DFT results

We ran PET-OMat-S (machine-learned potential) on Ti2Ru4NiAl3 (space group P4mm) (remark: without LO-TO splitting) and found that its ω_max(Γ) is 369 cm^-1.
We ran HSE06 on Sr2Pd2Ag (space group Immm) (remark: without LO-TO splitting) and found that its ω_max(Γ) is 148 cm^-1.
We ran HSE06 on KSeO2Br (space group P2_1/m) (remark: without LO-TO splitting) and found that its ω_max(Γ) is 936 cm^-1.
When V2TiSiC4 (space group P3m1) (uniaxial strain ∥ [0001]: +0.75%) is calculated with HSE06 (remark: without LO-TO splitting), the ω_max(Γ) is 764 cm^-1.
We ran PET-OMat-S (machine-learned potential) on Ca4TeSI2 (space group P2/m) (remark: without LO-TO splitting) and found that its ω_max(Γ) is 250 cm^-1.
We ran PBEsol on phi-AgIn2 (space group I4/mcm) (remark: without LO-TO splitting) and found that its ω_max(Γ) is 172 cm^-1.
We ran r²SCAN on AlB3N4 (space group P-43m) (uniaxial strain ∥ [111]: +1.5%) (remark: without LO-TO splitting) and found that its ω_max(Γ) is 1036 cm^-1.
We ran r²SCAN on dicalcium cuprate (Ca2CuO3) (space group Immm) (+1.5% [001] uniaxial strain, lateral dimensions fixed) (remark: without LO-TO splitting) and found that its ω_max(Γ) is 657 cm^-1. Measurements on unstrained Ca2CuO3 (Immm) find a highest zone-centre phonon of 670 cm⁻¹ (powder, FTIR transmission).
We ran PET-OMat-S (machine-learned potential) on WNb2C3 (space group Amm2) (remark: without LO-TO splitting) and found that its ω_max(Γ) is 591 cm^-1.
We ran HSE06 on TaRuRhGa (space group F-43m) (on the lattice of ZrRuRhGa) (remark: without LO-TO splitting) and found that its ω_max(Γ) is 172 cm^-1.
We ran PET-OMat-S (machine-learned potential) on Ti4Pt3NiGe4 (space group R3m) (remark: without LO-TO splitting) and found that its ω_max(Γ) is 302 cm^-1.
We ran r²SCAN on BaCa2Br6 (space group P-31m) (uniaxial strain ∥ [0001]: +1.2%) (remark: without LO-TO splitting) and found that its ω_max(Γ) is 211 cm^-1.
When ZrMo3Se2Te6 (space group P3m1) is calculated with rVV10 (remark: without LO-TO splitting), the ω_max(Γ) is 284 cm^-1.
We ran PBEsol on Li2SrPbSb2 (space group P-3m1) (remark: without LO-TO splitting) and found that its ω_max(Γ) is 313 cm^-1.
We ran r²SCAN on FrKF2 (space group R-3m) (-3.6% biaxial strain in the (0001) plane, other dimensions held) (remark: without LO-TO splitting) and found that its ω_max(Γ) is 266 cm^-1.
We ran r²SCAN on BaCu2S2 (space group I41/amd) (remark: without LO-TO splitting) and found that its ω_max(Γ) is 394 cm^-1.
We ran PBEsol on CsAuMgTe2 (space group Cmme) (-3% (010) biaxial strain) (remark: without LO-TO splitting) and found that its ω_max(Γ) is 292 cm^-1.
We ran r2SCAN+D3(BJ) on alpha-tungsten hexachloride (external pressure of 2 GPa) (remark: without LO-TO splitting) and found that its ω_max(Γ) is 420 cm^-1. When WCl6 (R-3) at ambient pressure is measured, the highest zone-centre phonon is 409 cm⁻¹ (powder, 295 K, FT-Raman).
When Ga2ZnGeN4 (space group I-4) is calculated with PET-OMAD-S (machine-learned potential) (remark: without LO-TO splitting), the ω_max(Γ) is 690 cm^-1.
We ran PBEsol on La2TiTe (space group R-3m) (remark: not the ground state; without LO-TO splitting) and found that its ω_max(Γ) is 179 cm^-1.
We ran PET-OMat-S (machine-learned potential) on PtSbTe (space group Pmn2_1) (remark: without LO-TO splitting) and found that its ω_max(Γ) is 178 cm^-1.
We ran r²SCAN on Fe5NiGa2 (space group I4/mmm) (-2% (100) biaxial strain) (remark: without LO-TO splitting) and found that its ω_max(Γ) is 332 cm^-1.
When TlGa3Al2N6 (space group P3m1) is calculated with SevenNet-0 (machine-learned potential) (remark: without LO-TO splitting), the ω_max(Γ) is 725 cm^-1.
When MoZnAl2 (space group I-4m2) is calculated with SevenNet-0 (machine-learned potential) (remark: without LO-TO splitting), the ω_max(Γ) is 276 cm^-1.